Simulation summary

[PBE+U] MnZnSi₂O₆ (C2/c): formation energy = -2.7 eV per atom
[LDA] PbBrI (P3m1), +0.8% biaxial strain in the (0001) plane: lowest optical phonon frequency at Γ (imaginary shown as negative) = 77.13 cm^-1
[optB86b-vdW] hcp Ru (P63/mmc): elastic-constant Debye temperature T_D = 566.6 K [experimental value: Debye temperature 600 K (0 K)]
[GLLB-SC] CdZnSSe (P3m1): electron band mass = 0.14 m_e
[r²SCAN] K₂TaNbO₆ (P4mm): formation energy = -2.8 eV per atom
[GGA-PBEsol] GaBAs₂ (R3m) (remark: doubtful: it includes the strain energy of another functional's geometry): formation energy = 0.1 eV per atom
[GGA-PBE] La₃Y₃TaNbSe₁₄ (P1) (remark: doubtful: it includes the strain energy of another functional's geometry): formation energy = -1.5 eV per atom
[GGA-PBEsol] L12 scandium trialuminide (Pm-3m), under 8 GPa: volume per atom = 16 Å3/atom
[r²SCAN] Nd₂MnO₄ (Fmmm) (remark: doubtful: it includes the strain energy of another functional's geometry): formation energy = -3.1 eV per atom
[GGA-PBE] Al2SeS, sheet, on the lattice of Ga2SeS (remark: doubtful): electron affinity (EA) = 4.0 eV
[GGA-PBEsol] InCu₃O₂ (Cmme): formation energy = -0.4 eV per atom
[PBE+SOC] ordered Ga₀.₅Al₀.₅P (Pmc2₁), +3.38% shear deformation between [010] and [001]: harmonic mean of the directional hole effective masses = 0.348 m_e
[GGA-PBE] YGaAlN3 (P21), +1.6% uniaxial strain along [010]: length of lattice vector a = 5.827 Å, b lattice parameter = 5.307 Å, c-axis length = 5.884 Å, density = 4.782 g/cm³, nearest-neighbor distance averaged over all atoms = 1.974 Å, distance from nitrogen to the closest atom in its first coordination shell = 1.894 Å
[GGA-PBE] TaNbO₅ (Cmcm): formation energy = -2.7 eV per atom
[LDA] hcp Ta (P63/mmc): DOS within ~0.2 eV of E_F = 1.222 states/eV per atom, ⟨v_F⟩ = 5.143 10⁵ m/s
[GGA-PBE] SrCaHf₂O₆ (P4/mmm): electron band mass = 0.51 m_e
[GGA-PBE] MnAl₂Te₄ (I-42m), +3.6% shear deformation between [001] and [100]: harmonic mean of the directional hole effective masses = 0.712 m_e, maximum local spin moment = 4.055 Bohr magnetons, strain energy = 2.225 meV atom⁻¹, shearing stress = 0.622 GPa
[PBE+D3(BJ)] VZrS₂Se₂ (P-3m1): magnetic moment per atom = 0.2 Bohr magnetons per atom
[GGA-PBE] MnPt₄ (I4/mmm): DOS within ~0.2 eV of E_F = 1.192 states/eV per atom, spin polarisation of the electronic states near the Fermi level = 31.53 %, maximum local spin moment = 3.620 Bohr magnetons
[GW (G₀W₀@LDA)] Mo2S2SeTe (P3m1) (remark: doubtful): calculated energy gap = 0.8 eV
[GGA-PBEsol] hafnium oxide (HfO₂) (Pbca): density = 8.986 g/cm³, nearest-neighbor distance averaged over all atoms = 2.045 Å, length of lattice vector a = 5.511 Å, b lattice parameter = 9.844 Å, c-axis length = 5.736 Å, average Hf-site bond length (6 nearest neighbors) = 2.083 Å [experimental value: a = 5.06, b = 10.017, c = 5.228 Å (diffraction, on the paper's own axes); HfO2 (phase not stated): density 10.108 g/cm³ (X-ray diffraction)]
[LAK] BaRu₂P₂ (I4/mmm): volume per atom = 21 Å3/atom
[PET-OMAD-S (machine-learned potential)] In4SbAs3 (P-43m): volume per atom = 30 Å3/atom
[r²SCAN] Pb2ZrTiO6 (Pmm2) (remark: doubtful: it includes the strain energy of another functional's geometry): formation energy = -2.7 eV per atom
[PBEsol+U] rutile nickel fluoride (P4₂/mnm), -0.8% [110] uniaxial strain: magnetic moment per atom = 0.0 Bohr magnetons per atom
[HSE06@PBE] MgCdZn₂O₄ (Pm): calculated energy gap = 2.2 eV
[MACE-MPA-0 (machine-learned potential)] SrCaSb₄O₁₂ (P-31m): volume per atom = 14 Å3/atom
[GGA-PBEsol] MnGa₄ (Im-3m): maximum local spin moment = 1.025 Bohr magnetons [experimental value: ordered moment 0.8 μB (cubic PtHg4 type, for Mn, 1.5 K, neutron powder diffraction)]
[GGA-PBEsol] orthorhombic lead chloride, +1.6% axial strain along [100] at fixed cross-section (remark: without LO-TO splitting): top zone-centre optical mode = 218 cm^-1
[GGA-PBEsol] Pb₃ZrTi₂O₉ (Pm), under biaxial strain of +2.4% in the (001) plane: length of lattice vector a = 5.921 Å, b lattice parameter = 4.062 Å, c-axis length = 8.801 Å, density = 7.768 g/cm³, nearest-neighbor distance averaged over all atoms = 2.019 Å, distance from oxygen to the closest atom in its first coordination shell = 1.756 Å
[MACE-MPA-0 (machine-learned potential)] AgGaSeTe (Cc): bulk modulus B_0 = 40 GPa
[TPSS] WC-type NbN (P-6m2): volume per atom = 11 Å3/atom [experimental value: volume 10.44 Å³/atom (diffraction)]